First-principles data

crystal	symmetry	case	theory	remark	result	experiment
Hf₃Zr₃GeSi₂	P6̄2m	-	PET-OMat-S (machine-learned potential)	-	cell volume per atom 19.6 Å³/atom	-
LiYBr₄	P2/m	-	rev-vdW-DF2	doubtful	CBM effective mass 0.95 m₀	-
ZrNi₂Si₂	I4/mmm	-	DFT-r2SCAN	-	unit-cell parameter a 3.749 Å; unit-cell parameter c 9.647 Å; ρ 6.484 g/cm³; nearest-neighbor distance averaged over all atoms 2.381 Å; minimum first-shell distance around Si 2.252 Å; longest Si–neighbour distance in the first coordination sphere 2.328 Å	a = 3.75, c = 9.68 Å (diffraction)
NiAl	R3̄m	-	r²SCAN-L	doubtful: it includes the strain energy of another functional's geometry	relative energy E_rel vs. the CsCl-type polymorph 243.6 meV atom⁻¹	-
CoFe	Cmme	under +3.38% shear between [010] and [100]	DFT-PBEsol	-	net magnetic moment μ 2.09 μB per atom	unstrained CoFe (phase not stated): saturation moment per atom = 2.4 μB (293 K)
NdAlSi₂	P3̄m1	-	DFT (LDA)	-	calculated E_gap 0.00 eV	-
CaTi2O4-type MgAl₂O₄	-	under biaxial strain of +1.2% in the (001) plane	PET-MAD-S 1.6 (machine-learned potential)	-	cell volume per atom 8.7 Å³/atom	unstrained MgAl2O4 (Fd-3m): volume = 9.42 Å³/atom (diffraction)
CoPd2Cu3Sn6	P3m1	-	MACE-MPA-0 (machine-learned potential)	-	elastic stiffness constant C44 41.23 GPa; Voigt-Reuss-Hill Poisson ratio ν_VRH 0.352; longitudinal wave speed cL in a polycrystal 3.818 km s⁻¹; transverse elastic wave velocity in the polycrystal 1.824 km s⁻¹; elastic-constant Debye temperature TD 227.3 K	-
Cd₅HgSTe₅	Pmm2	-	DFT-r2SCAN	-	cell volume per atom 33.5 Å³/atom	-
MnFe₁₁Ir₄	Pm3̄m	-	r²SCAN+rVV10	-	DOS near EF (about ±0.4 eV) 0.567 states/eV per atom; spin polarization near the Fermi level -36.33 %; maximum site-projected spin moment 3.536 μB	-
Sc₂ZrTaN₄	P2/m	ε = +2.25% along [001], all other strain components zero	DFT (LDA)	-	calculated E_gap 0.00 eV	-
Sn3Si2	R-3m	at 1 GPa	optPBE-vdW	-	calculated E_gap 0.00 eV	-
IrCo₂Ni₂Si₁₀	R3m	-	DFT-r2SCAN	-	DOS near EF (about ±0.4 eV) 0.202 states/eV per atom	-
HfZr₂MoN₄	C2	-	DFT-HSE06	doubtful: it includes the strain energy of another functional's geometry	formation energy from the elements -1.41 eV per atom	-
Ca₂Au₄Zn₃Ga	P4̄m2	uniaxial strain ∥ [110]: -1.5%	DFT-r2SCAN	-	total energy per atom referenced to zero strain 0.712 meV atom⁻¹; applied uniaxial stress (σ > 0 for tension) -0.786 GPa	-
CoNi3Ge2	P4mm	-	DFT-PBEsol	-	DOS near EF (about ±0.2 eV) 0.658 states/eV per atom	-
Cr₃Ru	Cmcm	-	DFT-PBEsol	doubtful	unit-cell parameter a 5.857 Å; unit-cell parameter b 8.147 Å; unit-cell parameter c 3.988 Å; ρ 8.973 g/cm³; nearest-neighbor distance averaged over all atoms 2.434 Å	-
HgCdTe2	P-4m2	-	DFT-PBEsol	-	ρ 6.850 g/cm³; nearest-neighbor distance averaged over all atoms 2.816 Å; unit-cell parameter a 4.606 Å; unit-cell parameter c 12.99 Å; average Hg-site bond length (4 nearest neighbors) 2.821 Å	-
Ni7Sn	P-6m2	-	DFT-PBEsol	-	cell volume per atom 11.4 Å³/atom	-
LaZnAl	P6₃mc	under +2.25% shear between [112̄0] and [11̄00]	DFT-HSE06	-	calculated E_gap 0.00 eV	-
Sc6BC	P2/m	+1.6% biaxial strain in the (001) plane	WC	-	DOS near EF (about ±0.2 eV) 1.271 states/eV per atom	-
HfPd2In	P4/mmm	-0.8% biaxial strain in the (001) plane	r²SCAN+SOC	-	DOS near EF (about ±0.2 eV) 0.458 states/eV per atom; average band velocity magnitude at EF 4.527 10⁵ m/s; total energy per atom referenced to zero strain 1.501 meV atom⁻¹; average in-plane stress (tensile positive) -1.477 GPa	-
Ba₂SbAsO₆	Cm	-	DFT-HSE06	-	calculated E_gap 1.40 eV	-
MgTiN₂	I4̄2d	-	DFT (LDA)	-	CBM effective mass 0.81 m₀	-
Zr₃VTa₆Si₈	P1	-	MACE-MPA-0 (machine-learned potential)	without LO-TO splitting	maximum zone-center phonon frequency (no LO-TO splitting) 459 1/cm	-
C2H6Cl5TaS	Cmc21	-	r²SCAN+rVV10	-	hole conductivity effective mass (directional harmonic mean) 6.641 m₀	-
CdHg3Zn4Te8	P3m1	-	r²SCANh	-	calculated lowest direct band-gap energy E_dir 0.873 eV	-
Heusler TiCo2Sn	Fm-3m	-	DFT (LDA)	-	net magnetic moment μ 0.42 μB per atom	saturation moment per atom = 0.4925 μB (L2_1 Heusler, 5 K, SQUID magnetometry)
cristobalite-type PNO	I2₁2₁2₁	-	DD-r²SCANH	-	calculated E_gap 8.59 eV	-
AgHS	Pmc21	-	GW (G0W0@r²SCAN)	-	calculated lowest direct band-gap energy E_dir 2.455 eV	-
MoS₃	P4̄2₁m	-	DFT-PBEsol	-	reflectivity R(λ = 589 nm) 66.54 %; refractive index at 589 nm 1.953; extinction coefficient at 589 nm 3.825; refractive index at 193 nm 0.985; extinction coefficient at 193 nm 1.069	-
In₃Al₃P₂As₄	P3m1	under biaxial strain of -0.75% in the (0001) plane	DFT-HSE06	-	calculated E_gap 1.38 eV	-